{"formula": "hexagonal sodium phosphide", "sg": "P63/mmc", "xc": "HSEsol", "volume [Å³/atom]": 22.7, "experiment": "volume 23.32 Å³/atom (165 K, diffraction)"}
{"formula": "Cr2VO5", "sg": "C2/c", "xc": "r2SCAN+U", "volume [Å³/atom]": 9.7}
{"formula": "Li2ZnSiSe4", "sg": "Pc", "xc": "DD-r2SCANH with spin-orbit coupling", "theoretical Eg [eV]": 4.26}
{"formula": "RbCr2NTe2", "sg": "Pmm2", "xc": "r2SCAN+rVV10", "magnetic moment per atom [μB/atom]": 0.00}